optB88-vdW run on monoclinic HfSn4S10 (space group C2/m, monoclinic), atomically thin sheet, 1 layer (remark: doubtful: the k-mesh, or the interpolation on it, may be too coarse) finished: E_vac − E_VBM = 6.95 eV
WC run on Cu2BiSb (space group P-6m2), Cd substituting for Bi, under -2% of biaxial strain in the (0001) plane, 25% Cd finished: mean density of states in a window of roughly ±0.4 eV centred on EF = 0.359 states/eV per atom
PBE+D3(BJ) run on monoclinic SnSSe (space group C2/m, monoclinic), atomically thin sheet, 2 layers finished: hole eff. mass (directional harmonic avg.) = 0.398 mₑ
HSE06@PBE run on wurtzite GaN (space group P63mc), (10-10) surface, 5.5 Å film finished: EA = 3.47 eV [measured: electron affinity = 4.06 eV ((10-10) face, scanning tunnelling spectroscopy in vacuum)]
PBEsol run on C54 titanium disilicide, (001) surface plane, 10.7 Å film (remark: doubtful: it includes the strain energy of another functional's geometry) finished: specific surface energy = 2.14 J m⁻²
PET-OMat-S+D3(BJ) (machine-learned potential) run on trigonal ordered WS1.75Te0.25 (space group P3m1, trigonal), V_S^0 center (site 7 of 7), 36-atom cell, from the pure elements finished: ΔEf = 3.74 eV
PBE run on ordered Sc2S1.5Se1.5, Sn_Sc center (next to 4 S and 2 Se) in a sheet, 1 in 8 (remark: doubtful) finished: work function φ = 5.53 eV
r²SCAN run on orthorhombic Hf3CN2 (space group Immm, orthorhombic), (001) surface plane, 4.8 Å film finished: specific surface energy = 2.95 J m⁻²
PBEsol run on trigonal Ga3P2As (space group P3m1, trigonal), (11-20) surface plane, 7.8 Å film finished: mean nearest-neighbour distance = 2.349 Å, film thickness (nucleus to nucleus) = 6.580 Å, min. internuclear distance = 2.319 Å
PBE run on trigonal CoNi2Si6 (space group P-3m1, trigonal), (10-10) surface plane, 6.6 Å film finished: work function φ = 4.80 eV
r2SCAN+D4 run on monoclinic ordered In0.25Ga0.75Se (space group P21/m, monoclinic), Hg_In center, 1 in 4 finished: theoretical maximum gap around the Fermi energy = 0.885 eV, theoretical HOMO-LUMO energy gap ΔEHL = 0.000 eV
MACE-MPA-0 (machine-learned potential) run on hexagonal LuHf2Zr (space group P-6m2, hexagonal), (11-20) surface plane, 8.1 Å film finished: specific surface energy = 1.44 J m⁻²
PBEsol run on monoclinic GeSi2N4 (space group P21/m, monoclinic), (010) surface plane, 5.9 Å film finished: E_vac − E_VBM = 6.24 eV
LDA run on monoclinic indium(II) sulfide (space group C2/m, monoclinic), atomically thin sheet, 1 layer finished: EA = 4.07 eV
HSE06 run on orthorhombic ordered NaCl0.75Br0.25 (space group Immm, orthorhombic), Mg_Na center (site 1 of 3), under -0.75% of biaxial strain in the (100) plane, 25% Mg (remark: doubtful) finished: net spin magnetic moment per cell = 0.110 Bohr magnetons, maximum spin magnetic moment on a single atom = 0.024 Bohr magnetons
PBE run on δ-Al3Ni2 (space group P-3m1), (0001) surface, 4.9 Å film finished: specific surface energy = 1.63 J m⁻²